1. KLi6TaO6 (R-3m), neutral Ta vacancy, 56-atom cell: rev-vdW-DF2 calculated widest band gap in the vicinity of the Fermi level 3.820 eV, calculated E_gap (HOMO-LUMO) 0.112 eV
2. monoclinic gadolinium orthoniobate, Eu substituting for Gd, on 1 of 4 sublattice sites: DFT-HSE06 (remark: doubtful) calculated widest band gap in the vicinity of the Fermi level 3.562 eV; vs measured: GdNbO4 (C2/c): optical gap = 4.93 eV (from a fit that allows for excitons, at an unstated temperature, by diffuse reflectance, on a powder)
3. BeAg2SnSe4 (I-4), Cl substituting for Se, on 1 of 16 sublattice sites: GW (G0W0 from r2SCAN) calculated widest band gap in the vicinity of the Fermi level 0.507 eV, calculated E_gap (HOMO-LUMO) 0.507 eV
4. Be3HgZn2Te6 (P3m1): DFT-r2SCAN calculated widest band gap in the vicinity of the Fermi level 1.121 eV, calculated E_gap (HOMO-LUMO) 1.121 eV
5. CaAgAsO4 (I-4): DFT-PBEsol calculated widest band gap in the vicinity of the Fermi level 1.569 eV, calculated E_gap (HOMO-LUMO) 1.569 eV
6. Zr3Ge2SiN8 (Imm2): evGW@r2SCAN calculated widest band gap in the vicinity of the Fermi level 1.979 eV, calculated E_gap (HOMO-LUMO) 1.979 eV
7. Zn6S5Se (C2), neutral antisite Se on the S sublattice (site 3 of 3), 36 atoms per supercell: DFT-PBEsol calculated widest band gap in the vicinity of the Fermi level 1.872 eV, calculated E_gap (HOMO-LUMO) 1.872 eV
8. In2Al5P2As5 (Cm): HSE03 calculated widest band gap in the vicinity of the Fermi level 1.535 eV, calculated E_gap (HOMO-LUMO) 1.535 eV
9. antiperovskite rubidium auride oxide (Pm-3m), neutral O vacancy, 40 atoms per supercell: B1WC calculated widest band gap in the vicinity of the Fermi level 0.389 eV, net magnetic moment of the simulation cell (spin only) 0.000 μ_B, largest atomic spin magnetic moment 0.000 μ_B
10. LiFeO3 (P1): DFT-r2SCAN (remark: not the ground state; doubtful) calculated widest band gap in the vicinity of the Fermi level 0.989 eV, calculated E_gap (HOMO-LUMO) 0.989 eV
11. Mg2Hg3Zn2Te7 (Cm), Sb substituting for Te (site 5 of 7), 4.76% Sb-doped: DFT-HSE06 calculated widest band gap in the vicinity of the Fermi level 1.077 eV, calculated E_gap (HOMO-LUMO) 0.000 eV
12. Co2AsO4Cl (P21/m), Mo substituting for As, on 1 of 4 sublattice sites: HISS calculated widest band gap in the vicinity of the Fermi level 2.516 eV, calculated E_gap (HOMO-LUMO) 2.394 eV, net magnetic moment of the simulation cell (spin only) 23 μ_B, largest atomic spin magnetic moment 2.688 μ_B
13. CsNaPtAs2 (C2/c): DFT-HSE06 calculated widest band gap in the vicinity of the Fermi level 1.283 eV, calculated E_gap (HOMO-LUMO) 1.283 eV
14. CsKCl2F2 (I4mm), Rb substituting for Cs, on 1 of 5 sublattice sites: r2SCAN+D3(BJ)-ATM calculated widest band gap in the vicinity of the Fermi level 3.300 eV, calculated E_gap (HOMO-LUMO) 3.300 eV
15. W2SSeTe2 (P3m1): HSE06+D3(BJ) calculated widest band gap in the vicinity of the Fermi level 0.731 eV, calculated E_gap (HOMO-LUMO) 0.731 eV
16. SnSSe, neutral antisite S on the Se sublattice in a sheet, 24 atoms per supercell: DFT-HSE06 calculated widest band gap in the vicinity of the Fermi level 1.962 eV, calculated E_gap (HOMO-LUMO) 1.962 eV